Sc3GaSi2 [Immm] by DFT (r2SCAN) -> volume 18.6 Å³ per atom
Mg5TiAl2 [C222] by MACE-MPA-0 (machine-learned potential) -> volume 19.9 Å³ per atom
NbRh2Pt [P4/mmm] by DFT-PBEsol -> volume 14.6 Å³ per atom
PbZrO3 [R-3c] by DFT (LDA) -> volume 13.7 Å³ per atom; vs lab value: PbZrO3 (Pbam): volume 14.25 Å³/atom (300 K, diffraction)